Calculated properties

With PET-MAD-S 1.6 (machine-learned potential), we obtain for trigonal GeC$_{5}$ (P3m1, no. 156) an atomic volume of 7.6 Å³/atom.

With DFT (PBE), we obtain for tetragonal NaLaTi$_{2}$O$_{6}$ (I-42m, no. 121) a calculated minimum direct band gap of 2.072 eV.

Calculations on a sheet of GeCrTe3 with DFT (PBEsol) yield a maximum site-projected spin moment of 2.988 μ_B.

Calculations on Li2CuW2O8 (P-1) (+3% uniaxial strain along [100]) with DFT-LDA yield a maximum site-projected spin moment of 0.575 μ_B. Experiment gives Li2CuW2O8 (P-1) an ordered moment of 0.65 μB (for Cu, at 1.5 K, by neutron diffraction, on a polycrystal).

Calculations on Ge7C (P3m1) (+1.6% biaxial strain in the (0001) plane, other dimensions held) with GFN1-xTB (tight binding) yield a near-Fermi-level density of states (DOS, window half-width ≈ 0.2 eV) of 0.169 states/eV per atom, a strain energy of 7.191 meV per atom and a mean in-plane stress σ$_{∥}$ (positive = tensile) of 3.155 GPa.

Calculations on In2Al2PAs3 (R3m) (-0.8% biaxial strain in the (11-20) plane) with DFT (r2SCAN) yield a length of lattice vector a of 3.806 Å, a lattice parameter c of 37.74 Å, a D$_{calc}$ of 5.627 g/cm3, a mean nearest-neighbour distance of 2.660 Å, a shortest center-to-vertex distance in the P coordination polyhedron of 2.527 Å and a maximum distance from P to its first-shell neighbors of 2.789 Å.

Calculations on tetragonal ordered Zr$_{0.75}$Ti$_{0.25}$O$_{2}$ (I-42m, no. 121) ((110) biaxial strain, ε = -2%) with DFT (PBEsol) yield an out-of-plane strain normal to (110) of 2.597 %.

Calculations on monoclinic HfZrTiN$_{3}$ (C2/m, no. 12) with DFT (r2SCAN) yield a shortest center-to-vertex distance in the Zr coordination polyhedron of 2.241 Å and a maximum distance from Zr to its first-shell neighbors of 2.291 Å.

With DFT-LDA, we obtain for cubic LaPb$_{3}$ (Pm-3m, no. 221) (remark: doubtful) a mean Fermi speed of 5.332 10⁵ m/s.

With GFN1-xTB (tight binding), we obtain for NbRu3O8 (Cmmm) (-3% uniaxial strain along [100]) (remark: doubtful: it relaxed to a cell whose proportions differ from the given one's by over 8%) a strain energy of 7.228 meV per atom and a σ$_{uniaxial}$ (tensile > 0) of -8.227 GPa.

Calculations on HfO2 (Pca21) (+2% uniaxial strain along [100]) with CHGNet 0.3.0+D3(BJ) (machine-learned potential) yield an atomic volume of 11.2 Å³/atom. As measured, unstrained HfO2 (P21/c) has a volume of 11.53 Å³/atom (diffraction).

With DFT (r2SCAN), we obtain for Ta4WMo3N8 (C2/m) a shortest center-to-vertex distance in the Mo coordination polyhedron of 2.205 Å and a maximum distance from Mo to its first-shell neighbors of 2.222 Å.

With DFT (r2SCAN), we obtain for TiTa (P-3m1) a length of lattice vector a of 2.905 Å, a lattice parameter c of 9.774 Å, a D$_{calc}$ of 10.64 g/cm3 and a mean nearest-neighbour distance of 2.880 Å.

Calculations on cubic NbN (Fm-3m, no. 225) (with the lattice vectors of ZrN) with DFT (PBEsol) yield a K$_{0}$ of 190 GPa. Experimentally, unstrained NbN (Fm-3m) has a bulk modulus of 348 GPa.

With WC, we obtain for orthorhombic Ta$_{3}$WSe$_{8}$ (Cmmm, no. 65) (remark: doubtful: it includes the strain energy of another functional's geometry) an E$_{form}$ of -0.47 eV per atom.

Calculations on hexagonal MgY$_{2}$GeS$_{6}$ (P-6m2, no. 187) (under 8 GPa) with DFT (PBE) yield an atomic volume of 21.3 Å³/atom.